Calculations on a neutral Sn vacancy (6-fold site) in Mn3Sn2S2 (R-3m) (28-atom cell) with PBEsol+DMFT yield a largest long-lived d-shell local moment in the paramagnetic state of 2.927 μB and a largest equal-time local magnetic moment of any d shell of 3.253 μB.

With vdW-DF-cx, we obtain for cadmium at the copper position (site 2 of 3) in CoNi$_3$Cu$_4$ (P4mm, No. 99) (1-in-16 replacement) (remark: doubtful: it includes the strain energy of another functional's geometry) a substitutional energy of 0.51 eV.

With HSE12s, we obtain for the (010) surface of ZrTiNbN3 (C2/c) (14.0 Å film) a calculated VBM–CBM gap of 0.00 eV.

With r2SCAN, we obtain for TaVSi (P$\bar{6}$2m, No. 189) a polycrystalline transverse sound velocity of 3.587 km s⁻¹ and a θ$_D$ from elastic constants of 484.2 K.

With PBEsol, we obtain for a neutral H interstitial in WPt12 (Im-3) (26-atom cell) a DOS near E$_F$ (about ±0.4 eV) of 1.012 states/eV per atom.

With r2SCAN, we obtain for the (10-10) surface of ZrNb2CN2 (P-3m1) (8.2 Å film) a work function of 4.04 eV.

With HSE06, we obtain for YTaO4 (Pmn21) a formation energy per atom of -3.18 eV per atom. In experiments on YTaO4 (M' monoclinic, P2/c), the formation enthalpy is -2067 kJ/mol (powder, 298 K, oxide melt solution calorimetry with literature oxide enthalpies).

Calculations on a thin (001)-oriented layer of SrNi$_4$P$_2$ (roughly 9 angstroms thick, using the ordered phase's crystallographic axes, outermost strontium atoms replaced by calcium) with PBEsol yield a mean distance to the closest neighbouring atom of 2.327 Å, a thickness between the outermost atoms of 7.540 Å and a distance from a substituted site to the nearest host atom in the film of 2.803 Å.

With PBEsol, we obtain for NpIrSn (P$\bar{6}$2m, No. 189) a DOS near E$_F$ (about ±0.4 eV) of 2.125 states/eV per atom, a spin polarization near the Fermi level of 82.36 % and a max. atomic spin moment m$_s$ of 3.257 μB.

With r2SCAN, we obtain for the (10-10) surface of Co3AuSn2 (P-3m1) (11.2 Å film) a total magnetic moment per atom of 0.73 μ_B/atom.

Calculations on Mo substituting for Zr in ZrIrGa2 (Cmcm) (1 in 8) with r2SCAN yield a unit-cell edge length a of 4.226 Å, a b lattice parameter of 9.697 Å, a lattice parameter c of 6.404 Å, a ⟨d$_{NN}$⟩ (dopant site, 15-fold coordination) of 3.045 Å and a volumetric strain based on volume per atom of -1.286 %.

With DD-r2SCANH, we obtain for Fe substituting for Ge in chalcopyrite CdGeP2 (I-42d) (1 in 8) a calculated largest spacing between adjacent energy levels near the Fermi level of 1.034 eV and a calculated electronic gap between occupied and empty levels of 1.034 eV. As measured, undoped CdGeP2 (chalcopyrite, I-42d) has a band gap of 1.72 eV.

Calculations on a TiGa$_2$F$_8$(0 1 0) slab (C2/m, No. 12) (t$_{film}$ = 6.9 Å) with HSE06 yield an electron affinity χ of 3.82 eV.

With TM, we obtain for BaPtSn$_3$ (I4mm, No. 107) a DOS near E$_F$ (about ±0.4 eV) of 0.347 states/eV per atom.

Calculations on an Ag$_4$CuAl$_3$(1 1 0) slab (P2/m, No. 10) (t$_{film}$ = 7.4 Å) with EAM (force field) (remark: doubtful: the cells may differ in a second way, such as a distortion that only some of them made, so their differences needn't come from the stated change) yield a γ$_{surf}$ of 1.04 J m⁻².

With PBEsol, we obtain for Cr$_3$GaC (Cmcm, No. 63) (remark: doubtful) a DOS near E$_F$ (about ±0.2 eV) of 0.940 states/eV per atom.